formula & space group & system & method & remark & result & experiment \\
\hline
Pd2RuNiGe2 & P-6m2 & at 2.5 GPa & DFT (PBEsol) & - & cell parameter a 4.162 Å; unit cell dimension c 5.399 Å; density 10.62 g/cc; average nearest-neighbor distance 2.479 Å; shortest center-to-vertex distance in the Ni coordination polyhedron 2.403 Å; longest Ni bond length in the first coordination shell 2.739 Å & - \\
barium calcium chloride (Ba$_{2}$CaCl$_{6}$) & I4/mmm, no. 139 & - & DFT (PBE) & - & softest optical mode frequency at q = 0 (negative if unstable) -42.39 cm⁻¹ & - \\
titanium tungsten oxide (TiWO$_{5}$) & I4mm, no. 107 & in the SnWO$_{5}$ lattice & DFT (PBEsol) & doubtful & m$_{e}$* 0.39 mₑ & - \\
Bi$_{2}$Te$_{2}$S & - & 2D sheet & DFT (PBE) & doubtful & ionization potential (IP) 5.4 eV & - \\
In6P5As & P3m1 & - & PBEsol+D3 & - & mean atomic volume 25 A^3/atom & - \\
rocksalt BaSe & - & - & DFT (PBEsol) & - & cell parameter a 6.550 Å; density 5.113 g/cc; average nearest-neighbor distance 3.275 Å & a = 6.6 Å, density = 5.02 g/cm³ (cubic, 298 K) \\
silver indium aluminum oxide (Ag$_{2}$InAlO$_{4}$) & P1, no. 1 & - & DFT (PBE) & - & E$_{form}$ -1.5 eV/atom & - \\
rhombohedral LaGaO3 & R-3c & - & DFT (LDA) & - & m$_{e}$* 0.47 mₑ & - \\
B2 AuCd & Pm$\bar{3}$m, no. 221 & - & PET-OMat-S (machine-learned potential) & without LO-TO splitting & highest phonon wavenumber at q = 0 (without LO–TO splitting) 109 cm⁻¹ & - \\
zirconium chromium molybdenum nitride (ZrCr$_{2}$MoN$_{4}$) & P3m1, no. 156 & - & DFT (r2SCAN) & not the ground state & N(E) within ~0.2 eV of E$_{F}$ 0.358 states/eV per atom; spin polarization near E$_{F}$ 15.40 %; largest atomic spin magnetic moment 2.765 μB & - \\
MgGeN$_{2}$ & P$\bar{6}$m2, no. 187 & - & MACE-MPA-0 (machine-learned potential) & - & mean atomic volume 12 A^3/atom & - \\
aluminum tantalum oxide (AlTaO$_{4}$) & Pc, no. 7 & - & hybrid DFT (HSE06) & - & calculated lowest direct band-gap energy E$_{dir}$ 4.983 eV & - \\
ZrSnSi$_{2}$O$_{8}$ & Pm, no. 6 & - & DFT (PBEsol) & - & mean atomic volume 17 A^3/atom & - \\
Sn2Ge5Si5 & P1 & +2.25% shear strain between [010] and [001] & PW91 & - & energy relative to the unstrained structure 1.348 meV per atom; tangential stress 0.763 GPa & - \\
In5AlP6 & Cm & -2% uniaxial strain along [001] & PBE+D3 & - & m$_{e}$* 0.09 mₑ & - \\
MnAg & Pm-3m & - & DFT (LDA) & not the ground state & E$_{form}$ 0.6 eV/atom & - \\
In$_{2}$SbBi & P2$_{1}$/m, no. 11 & +2.4% (001) biaxial strain, out-of-plane dimension fixed & DFT (PBEsol) & - & N(E) within ~0.2 eV of E$_{F}$ 0.285 states/eV per atom; mean biaxial stress (tension positive) 1.884 GPa & - \\
wurtzite InP & P6$_{3}$mc, no. 186 & - & PET-OMAD-S (machine-learned potential) & - & bulk modulus B$_{0}$ 64 GPa & InP (F-43m): bulk modulus = 72.47 GPa \\
intermetallic MoCoAl$_{2}$ & P4/mmm, no. 123 & - & DFT (PBEsol) & - & mean atomic volume 13 A^3/atom & - \\
InPS$_{4}$ & I$\bar{4}$, no. 82 & +2% (001) biaxial strain, out-of-plane dimension fixed & DFT (LDA) & - & energy relative to the unstrained structure 2.139 meV per atom; mean biaxial stress (tension positive) 0.961 GPa & - \\
bismuth sulfide (Bi$_{2}$S$_{3}$) & Pnma, no. 62 & -1% uniaxial deformation along [010] & hybrid DFT (HSE06) & - & calculated VBM–CBM gap 1.8 eV & unstrained Bi2S3 (Pnma): band gap = 1.3 eV (direct) \\
titanium molybdenum tantalum sulfide (TiMo$_{2}$TaS$_{8}$) & Pmm2, no. 25 & - & rVV10 & - & mean atomic volume 19 A^3/atom & - \\
Ni$_{4}$GeSi$_{3}$ & P2$_{1}$, no. 4 & - & PET-OMat-S (machine-learned potential) & doubtful: it relaxed to a cell whose proportions differ from the given one's by over 8% & Voigt–Reuss–Hill shear modulus 59.12 GPa; polycrystalline Young's modulus (Hill) 157.5 GPa; VRH Poisson's ratio 0.332; isotropic aggregate V$_{P}$ 6.007 km/s; polycrystalline shear wave velocity 3.014 km/s; θ$_{D}$^el 433.8 K & - \\
TaVCN & P3m1, no. 156 & - & DFT (PBEsol) & - & N(E) within ~0.2 eV of E$_{F}$ 0.657 states/eV per atom; mean carrier speed at the Fermi energy 2.898 10⁵ m/s & - \\
Sb$_{2}$Te$_{3}$ & R$\bar{3}$m, no. 166 & biaxial ε$_{∥}$ = +2%, (0001) plane & PBE+D3(BJ) & - & mean atomic volume 32 A^3/atom & unstrained Sb2Te3 (R-3m): volume = 31.24 Å³/atom (diffraction) \\
B1 LiH & - & -3% uniaxial deformation along [110] & HSE06@PBE & - & calculated lowest direct band-gap energy E$_{dir}$ 3.893 eV & - \\
magnesium zirconium osmium carbide (MgZrOs$_{2}$C$_{4}$) & P4mm, no. 99 & biaxial ε$_{∥}$ = -1%, (110) plane & DFT (PBE) & - & mean atomic volume 12 A^3/atom & - \\
indium aluminum arsenide (InAl$_{2}$As$_{3}$) & P3m1, no. 156 & biaxial ε$_{∥}$ = -1%, (0001) plane & DFT (r2SCAN) & - & mean atomic volume 24 A^3/atom & - \\
Hf3VO8 & P-4m2 & - & CHGNet 0.3.0 (machine-learned potential) & - & mean atomic volume 11 A^3/atom & - \\
wurtzite MgS & P63mc & started as wurtzite & DFT (LDA) & - & relative total energy (P63mc phase taken as zero) -8.21 meV per atom & - \\
strontium calcium aluminum oxide (SrCaAl$_{2}$O$_{6}$) & P4/mmm, no. 123 & +1.5% uniaxial deformation along [001] & DFT (PBE) & - & N(E) within ~0.2 eV of E$_{F}$ 0.645 states/eV per atom; energy relative to the unstrained structure 1.594 meV per atom; uniaxial stress (+ tensile, − compressive) 3.111 GPa & - \\
HfNb3N4 & Imm2 & +3% biaxial strain in the (100) plane, other dimensions held & DFT (PBEsol) & - & N(E) within ~0.2 eV of E$_{F}$ 0.362 states/eV per atom; energy relative to the unstrained structure 42.93 meV per atom; mean biaxial stress (tension positive) 20.33 GPa & - \\